First-principles data

ScNi2P2 (P-3m1), neutral Ni vacancy, 30-atom cell, from the pure elements | HSE06 (remark: doubtful: it includes the strain energy of another functional's geometry) | formation energy E_f: 1.80 eV
Ca3PdNi (P21/m), (010) surface, 8.3 Å film | r2SCAN | surface formation energy: 0.84 J m⁻²
Rb2AgAuH6 (#139) | r2SCAN (remark: doubtful) | CBM effective mass: 0.84 mₑ
TiRuP (#189), (10-10) surface, 21.5 Å film | r2SCAN | density of electronic states g(E) within roughly 0.2 eV on either side of the Fermi level: 0.677 states/eV per atom
Ti3Pd4 (R-3), neutral Pd vacancy (8-fold site), 28-atom cell, Ti-rich | PET-OMAD-S (machine-learned potential) | formation energy E_f: 0.66 eV
lautite (CuAsS) (Pnma) | r2SCAN (remark: doubtful: it includes the strain energy of another functional's geometry) | E_f: -0.25 eV atom⁻¹; vs experiment: formation enthalpy = -64.3 kJ/mol (at 298 K, by electromotive force measurements)
WTiMo2Se8 (#25), neutral vacant molybdenum site (site 2 of 2), 24-atom cell, from the pure elements | rVV10 | formation energy E_f: 4.19 eV
NaF3 (#166), (11-20) surface, 7.4 Å film | HSE12 | calculated smallest direct gap: 4.825 eV
Co3Al3Si4 (#229), substitutional tin impurity at the aluminum site, 1 in 12 | HSE06 | density of electronic states g(E) within roughly 0.4 eV on either side of the Fermi level: 0.230 states/eV per atom
CoTeBr (#160) | PBEsol+DMFT | maximum PM-phase persistent d-shell moment: 0.036 Bohr magnetons | largest instantaneous d-shell magnetic moment: 1.358 Bohr magnetons
Pt9CuSn2 (#123), neutral antisite copper on the platinum sublattice (site 3 of 4), 24-atom cell, from the pure elements | PBEsol | formation energy E_f: 0.08 eV
Zr6AlO (#148), neutral vacant oxygen site, 32-atom cell | PBEsol | density of electronic states g(E) within roughly 0.4 eV on either side of the Fermi level: 0.991 states/eV per atom
AuTlSb (Pna21), neutral Au vacancy (site 2 of 2), 24-atom cell, from the pure elements | r2SCAN | formation energy E_f: 0.73 eV
ScFe2SnO6 (#146), substitutional bismuth impurity at the tin site, 1 in 4 | r2SCAN (remark: doubtful) | energy of substitution: 1.25 eV
Na2TaBiO6 (#146), substitutional mercury impurity at the sodium site (site 2 of 2), 1 in 8 | r2SCAN (remark: doubtful) | unit cell dimension c: 13.95 Å | average nearest-neighbor distance at the 3-coordinate dopant site: 2.228 Å
YRh2As2 (#129), (100) surface, 4.2 Å film | AM05 | WF: 4.06 eV
UCoAs2 (P4/nmm), (100) surface, 7.8 Å film | PBEsol | density of electronic states g(E) within roughly 0.2 eV on either side of the Fermi level: 1.700 states/eV per atom | DOS spin polarization near E_F: 56.75 % | max. atomic spin moment m_s: 1.411 Bohr magnetons
GdNi2 (Fd-3m), Lu substituting for Gd, 1 in 8 | PBEsol | cell parameter a: 7.064 Å | average nearest-neighbor distance at the 16-coordinate dopant site: 2.945 Å | volume change per atom: -0.561 %
BSe (#42), nanosheet, 2 layers | GW (G0W0 from r2SCAN) (remark: doubtful: the result may owe much to the strain of another method's geometry) | calculated energy band gap: 3.72 eV
Rh2Pt7 (P-31m) | HSE06 | density of electronic states g(E) within roughly 0.4 eV on either side of the Fermi level: 1.205 states/eV per atom
ferroelectric orthorhombic ZrO2, substitutional iron impurity at the zirconium site, 1 in 8 | HISS | calculated maximum gap around the Fermi energy: 2.497 eV | calculated HOMO-LUMO energy gap ΔE_HL: 2.497 eV | net spin magnetisation per cell: 4 Bohr magnetons | max. atomic spin moment m_s: 3.463 Bohr magnetons; vs experiment: undoped ZrO2 (phase not stated): band gap = 5.7 eV (approximate)
CrRh2Sb (#139), substitutional copper impurity at the chromium site, 1 in 8 | r2SCAN | energy of substitution: 0.24 eV
PdNi2Ge2 (#6), (010) surface, 5.5 Å film | HSE06 | calculated energy band gap: 0.00 eV
Sc2CrH6 (Fm-3m) | LDA | CBM effective mass: 0.58 mₑ